{"formula": "barium nickel trioxide (BaNiO3)", "sg": "P6_3mc, no. 186", "case": "uniaxial strain ε = +0.8% along [1-100]", "expt.": "unstrained BaNiO3 (P63mc): volume 13.20 Å³/atom (diffraction)", "xc": "r2SCAN", "average volume per atom [Å3/atom]": 13.3}
{"formula": "lutetium orthoniobate (LuNbO4)", "sg": "P4/nbm, no. 125", "xc": "HSE06", "theoretical E_g [eV]": 5.27}
{"formula": "LaYCdZn", "sg": "P4mm", "xc": "WC", "DOS within ~0.2 eV of E_F [states/eV per atom]": 1.063, "Fermi-surface average of v_F [10⁵ m/s]": 2.333}
{"formula": "CdHgSe2", "sg": "P3m1, no. 156", "case": "superlattice with 3/3 periodicity", "xc": "PBEsol", "average volume per atom [Å3/atom]": 28.5}